First-principles data

[GW (G₀W₀@PBE)] rhombohedral aluminum(III) oxide (R3m, rhombohedral): calculated minimum direct band gap = 6.579 eV; vs measured: Al2O3 (R-3c): band gap 8.8 eV